Calculated properties

formula & space group & theory & result & measured \\
\hline
L12 FePd$_{3}$ & - & r2SCAN0 & Fe spin moment 3.94 μ_B; Pd spin moment 0.34 μ_B & ordered moment 2.7 μB (Cu3Au type, for Fe), ordered moment 0.42 μB (Cu3Au type, for Pd, atomically ordered, neutron diffraction) \\
cubic FeV$_{2}$O$_{4}$ & - & LAK & Fe spin moment 3.66 μ_B; V spin moment 1.73 μ_B & ordered moment 0.85 μB (spinel, for V) \\
θ-Fe4Al13 & C2/m & r2SCAN0 & Fe spin moment 2.67 μ_B & - \\
cubic Fe$_{2}$GeO$_{4}$ & Fd$\bar{3}$m & revPBE & Fe spin moment 3.43 μ_B & ordered moment 3 μB (for Fe, give or take 0.1, in a non-coplanar order with six propagation vectors, by neutron diffraction, on a single crystal) \\
orthorhombic La$_{4}$FeSb$_{2}$Se$_{10}$ & Pbcm & HSE & Fe spin moment 3.42 μ_B & - \\
hedenbergite (CaFeSi$_{2}$O$_{6}$) & - & GGA-PBEsol & Fe spin moment 3.37 μ_B & - \\
wolframite-type FeWO$_{4}$ & - & r2SCANh & Fe spin moment 3.41 μ_B & ordered moment 4.75 μB (for Fe, at 30 K, by neutron diffraction, on a powder) \\
β-FeSe & P4/nmm & MS2 & Fe spin moment 2.83 μ_B & - \\
cementite (Fe$_{3}$C) & - & vdW-DF-cx & Fe spin moment 1.79 μ_B & - \\
Fe2As & P4/nmm & RPBE & Fe spin moment 2.60 μ_B & ordered moment 2.05 μB (Cu2Sb type, for Fe, M(II) site) \\
chromite (FeCr$_{2}$O$_{4}$) & - & vdW-DF-cx & Fe spin moment 3.06 μ_B; Cr spin moment 2.32 μ_B & - \\
inverse spinel MgFe$_{2}$O$_{4}$ & Imma & r²SCAN & Fe spin moment 3.78 μ_B & MgFe2O4 (spinel, Fd-3m): ordered moment 3.89 μB (for Fe, Fe3+ on tetrahedral A site, 14 mol% Mg on A sites, neutron diffraction) \\